Computed values

Calculations on CaCd2P2 in P-3m1 with PBE+D3 yield an atomic volume of 22 Å^3/atom. Measurements on it find a volume of 22.28 Å³/atom (diffraction). Calculations on SnCd2Se3 in I4/mmm with r2SCAN yield a computed band gap Eg of 0.0 eV. With LDA, we obtain for K2NiF4-type La2CoO4 (NSP calculation) (remark: doubtful: the average over energy may be far from the value at the Fermi level itself, and can even change the other way) a mean density of states in a window of roughly ±0.4 eV centred on EF of 0.461 states/eV per atom. Calculations on Ga6AlAs7 in R3m (-1.5% uniaxial deformation along [1-100]) with PBEsol yield an effective mass of electrons of 0.04 mₑ.